Computed values

N2OZr2 [#139] by PET-MAD-S 1.6 (machine-learned potential) → elastic stiffness constant C44 17.89 GPa, VRH Poisson's ratio 0.377, aggregate compressional wave velocity VP 6.771 km/s, isotropic aggregate VS 3.011 km/s, Debye temperature (elastic) 387.5 K
InSSeZr [#160] by optB88-vdW → lowest q = 0 optical phonon frequency ν_opt (minus sign if imaginary) 17.83 cm^-1
Al3GaGd [#42] by GGA-PBEsol → magnetic moment 1.38 μB per atom
Pt3Rb2Te4 [#69] by DFT-LDA → calculated direct gap Eg,dir 0.640 eV
Ag2Zn [#139], (100)-plane biaxial strain: -1.2% by MACE-MPA-0 (machine-learned potential) (remark: without LO-TO splitting) → ω_max(Γ) 153 cm^-1
CdCuSb4Sn2 [#82] by rev-vdW-DF2 → volume per atom 33.6 Å3/atom
CN2Ta3Zr3 [#156], at the lattice parameters of Ta3Nb3CN2 by r2SCAN+SOC → near-Fermi-level density of states (DOS, window half-width ≈ 0.2 eV) 0.479 states/eV per atom
Cu2GeSTe2 [#44], +1.5% [001] uniaxial strain by r2SCAN meta-GGA → lowest q = 0 optical phonon frequency ν_opt (minus sign if imaginary) 54.22 cm^-1
Au2CrO2 [#164], (0001)-plane biaxial strain: -0.5% by r2SCAN+rVV10 (remark: doubtful: the k-mesh, or the interpolation on it, may be too coarse) → magnetic moment 0.54 μB per atom
Cd3SSe2TeZn [#8], +3% [010] uniaxial strain by Stillinger-Weber (force field) (remark: without LO-TO splitting) → ω_max(Γ) 392 cm^-1
B3AlPSb3 [R3m] by HSE06 hybrid DFT → volume per atom 18.6 Å3/atom
F4Si [#217] by r2SCAN+D3(BJ) (remark: doubtful) → lowest q = 0 optical phonon frequency ν_opt (minus sign if imaginary) 121.0 cm^-1
Ag2HgGeTe4 [I-42m] by r2SCAN meta-GGA → volume per atom 32.3 Å3/atom
RbNaMg2As2 [P4mm] by GGA-PBEsol → conduction-band effective mass 0.12 m₀
CaCu3Ge [P4mm] by PET-OMat-S (machine-learned potential) (remark: without LO-TO splitting) → ω_max(Γ) 254 cm^-1
AlCTi2 MAX phase by GGA-PBEsol → formation energy -0.77 eV/atom
Cu2Si [#71] by HISS → near-Fermi-level density of states (DOS, window half-width ≈ 0.2 eV) 0.205 states/eV per atom, mean Fermi speed 10.24 10⁵ m/s
CaNiSi2 [#166] by DFT-LDA → bulk resistivity × MFP, basal plane 13.80 10⁻¹⁶ Ω m², out-of-plane (c-axis) ρλ product 21.32 10⁻¹⁶ Ω m²
AgGaSe2 [R-3m] by r2SCAN meta-GGA → volume per atom 20.3 Å3/atom; vs experiment: AgGaSe2 (I-42d): volume = 24.26 Å³/atom (diffraction)
AlF6Pt [#12] by HSE06 hybrid DFT (remark: doubtful: the average over energy may be far from the value at the Fermi level itself, and can even change the other way) → near-Fermi-level density of states (DOS, window half-width ≈ 0.2 eV) 0.649 states/eV per atom
YTiBr2Cl4 [P1] by r2SCAN+D3(BJ) (remark: doubtful) → conduction-band effective mass 3.53 m₀
AsGaIn2N2 [#156] by DFT-LDA → volume per atom 17.3 Å3/atom
BaCaMg [I4mm], -1% biaxial strain in the (110) plane by r2SCAN meta-GGA (remark: without LO-TO splitting) → ω_max(Γ) 190 cm^-1
AsCTa2 [#160] by HSE06 hybrid DFT → near-Fermi-level density of states (DOS, window half-width ≈ 0.2 eV) 0.348 states/eV per atom, mean Fermi speed 7.313 10⁵ m/s